First-principles data

As measured, unstrained Sc2O3 (Ia-3) has a volume of 11.89 Å³/atom (296 K, diffraction). GGA-PBEsol gives Sc₂O₃ (R3̄c) (+2% [0001] uniaxial strain) a volume per atom of 11.7 Å³ per atom. optB88-vdW gives MnNiTe2 (R-3m) (remark: doubtful) a volume per atom of 21.1 Å³ per atom. RPBE predicts that a nanosheet of HfSSe (constrained to the PtSSe lattice) (remark: doubtful) has an electron affinity (EA) of 4.88 eV. GGA-PBEsol predicts that hexagonal LaCl₃ has a volume per atom of 25.7 Å³ per atom. MACE-MPA-0 (machine-learned potential) gives TiTaCN (P4/mmm) a C44 of 140.1 GPa, a Voigt-Reuss-Hill Poisson ratio ν_VRH of 0.259, a longitudinal sound speed in the polycrystalline material of 7.300 km/s, a polycrystalline transverse sound velocity of 4.164 km/s and a Θ_D (elastic) of 632.5 K. GGA-PBEsol gives a nanosheet of PbSe (remark: without LO-TO splitting) a highest phonon wavenumber at q = 0 (without LO–TO splitting) of 172 cm⁻¹. GGA-PBEsol predicts that TaNbCN (Pmm2) has a formation energy per atom of -0.84 eV/atom. SevenNet-0 (machine-learned potential) predicts that KPdIn (F-43m) has a K_0 of 31 GPa. GGA-PBEsol gives MnCoNi₆ (P4/mmm) (+2% [001] uniaxial strain) a magnetic moment per atom of 1.08 μB per atom. rev-vdW-DF2 predicts that PtPdSe₃S (P2₁) has a lattice parameter along the a axis of 5.814 Å, a lattice parameter b of 5.677 Å, a cell parameter along the c axis of 7.907 Å, a mass density of 7.261 g/cc, an average nearest-neighbor distance of 2.378 Å and a lattice parameter β (conventional cell) of 91.29 °. optB88-vdW gives Ga₂SeS (P6̄m2) an average electron effective mass of 0.15 mₑ. GGA-PBE gives SrTi₂SnO₆ (P4/mmm) (remark: doubtful) a direction-averaged hole mass m_h (harmonic mean) of 0.816 mₑ. DFT-LDA predicts that 1T-NiTe2 (P-3m1) (+0.75% biaxial strain in the (10-10) plane) has an average DOS within approximately ±0.2 eV of the Fermi level of 0.543 states/eV per atom, a mean Fermi velocity ⟨v_F⟩ of 6.094 10⁵ m/s, an E_strain of 0.944 meV atom⁻¹ and an average of the two in-plane principal stresses (tension taken as positive) of 0.855 GPa. PET-OMAD-S (machine-learned potential) gives TiHfCN (R3̄m) (-1% [112̄0] uniaxial strain) a volume per atom of 10.7 Å³ per atom. MACE-MPA-0 (machine-learned potential) predicts that CdCu₃O₄ (Pm) has a K_0 of 68 GPa. Experimentally, Cr (Im-3m) has a longitudinal speed of sound of 6.61 km/s (at 293 K), a transverse speed of sound of 4.03 km/s (polycrystal, 293 K) and a Debye temperature of 630 K (bcc). MACE-MPA-0 (machine-learned potential) gives Cr (Im-3m) a longitudinal sound speed in the polycrystalline material of 7.231 km/s, a polycrystalline transverse sound velocity of 4.314 km/s and a Θ_D (elastic) of 625.1 K.